Computed values

Compound & Space group & Theory & Volume per atom [Å³/atom] & measured \\
\hline
Hf$_{3}$Fe$_{8}$Ga & R3m & DFT (r2SCAN) & 14 & - \\
Sc2SI2 & R-3m & r2SCAN+rVV10 & 26 & - \\
CsTlTiBr$_{6}$ & P312 & r2SCAN+rVV10 & 40 & - \\
Ba(OH)Br·4H2O & P-1 & r2SCAN+rVV10 & 11 & - \\
Sr8RhZn2 & C2/m & r2SCAN+rVV10 & 43 & - \\
Sc$_{2}$Ni$_{4}$Al$_{3}$ & Cmce & DFT (r2SCAN) & 14 & - \\
ThOsH$_{6}$ & R$\bar{3}$m & DFT (r2SCAN) & 9 & - \\
Mg$_{2}$Rh$_{5}$Si$_{2}$Sb & P4/mbm & DFT (r2SCAN) & 15 & - \\
Cu$_{3}$In$_{2}$GaSe$_{6}$ & C2 & DFT (r2SCAN) & 24 & - \\
KTlTeSe4 & Cm & r2SCAN+rVV10 & 29 & - \\
Bi16Te3 & R-3m & r2SCAN+rVV10 & 35 & - \\
TiIrZn2 & P21/m & DFT (r2SCAN) & 14 & - \\
Cs$_{2}$Rb$_{2}$PtO$_{4}$ & C2/m & DFT (r2SCAN) & 23 & - \\
ZrTi$_{2}$Bi & Cmcm & DFT (r2SCAN) & 21 & - \\
CaRu4Ge6 & I-42m & DFT (r2SCAN) & 17 & - \\
ordered Rb$_{0.5}$K$_{0.5}$HgAs & P$\bar{3}$m1 & r2SCAN+rVV10 & 30 & - \\
KAgPb$_{2}$ & Cmcm & DFT (r2SCAN) & 30 & - \\
CaLaC$_{4}$ & C2/m & DFT (r2SCAN) & 16 & - \\
Na2Cu(SO4)2·6H2O & P21/c & DFT (r2SCAN) & 10 & volume 10.97 Å³/atom (291 K, diffraction) \\
Rb2LiBaBr5 & Cmc21 & r2SCAN+rVV10 & 35 & - \\
LaMgNiSi$_{2}$ & I$\bar{4}$m2 & DFT (r2SCAN) & 18 & - \\
ScZrCo$_{2}$ & P4/mmm & DFT (r2SCAN) & 16 & - \\
RbSeBr$_{3}$ & P1 & r2SCAN+rVV10 & 33 & - \\
Na2SrU2O7 & I4/mmm & r2SCAN+U & 16 & - \\